Simulation summary

Compound	Space group	Method	C33 [GPa]	C44 [GPa]	C66 [GPa]	expt.
hexagonal close-packed Y	-	DFT-LDA	88.9	25.0	25.2	C33 = 76.9 GPa (hexagonal, single crystal, 298 K, adiabatic), C44 = 25.3 GPa (hexagonal, single crystal, 200 K), C66 = 24.7 GPa (hcp, 300 K)
fluorite-type F2Pb	-	optB88-vdW	107	20.6	20.6	C44 = 24.54 GPa (cubic, single crystal, 300 K)
LuMnO3	P63cm, no. 185	optB86b-vdW	348	94.9	53.9	-
BaF4Zn	Cmc21, no. 36	vdW-DF-cx	76.9	17.2	28.6	-
rock-salt TaC	Fm-3m	PBE0	818	197	197	C44 = 153 GPa (B1, single crystal, ultrasonics)
delafossite CoO2Pd	-	r2SCAN+rVV10	617	59.6	111	-
rocksalt SnTe	-	vdW-DF-cx	137	16.2	16.2	C44 = 11.72 GPa (298 K)
As2Pt	Pa-3, no. 205	PBE0	355	86.4	86.4	-
gamma-CuI	F-43m, no. 216	PBE+D3	57.8	21.7	21.7	C44 = 18.2 GPa (sphalerite)
LiN3	C2/m, no. 12	r2SCANh	152	3.2	21.6	-
C15 Al2La	-	SCAN	146	40.6	40.6	-
BiCuOSe	P4/nmm, no. 129	DFT (PBE)	90.7	23.5	38.7	-
L10 AlTi	-	rev-vdW-DF2	173	114	40.9	-
rocksalt SYb	-	vdW-DF-cx	195	39.8	39.8	-
BGO (Bi4Ge3O12)	-	r2SCANh	122	45.3	45.3	C44 = 43.6 GPa (single crystal, 298 K)
CsCl-type NiTi	-	hybrid DFT (HSE06)	222	114	114	C44 = 40 GPa (B2)
antifluorite BBe2	-	vdW-DF3-opt2	264	137	137	-
chalcopyrite As2SnZn	I-42d, no. 122	vdW-DF-cx	88.7	41.7	41.8	-
cubic perovskite Cl3MnTl	Pm-3m, no. 221	B3LYP	52.7	15.4	15.4	-
zincblende InSb	-	r2SCAN+D3	65.5	30.2	30.2	C44 = 31.32 GPa (single crystal, 0 K, ultrasonic pulses)
sillenite Bi12O20Si	-	r2SCAN+D3	139	26.4	26.4	C44 = 24.7 GPa
Bi2Ge3O9	P63/m, no. 176	BEEF-vdW	59.8	24.5	37.9	-
CeS	Fm-3m	revTPSS	260	28.7	28.7	-
rock-salt EuSe	Fm-3m	rVV10	125	21.9	21.9	C44 = 22.8 GPa (NaCl type, single crystal)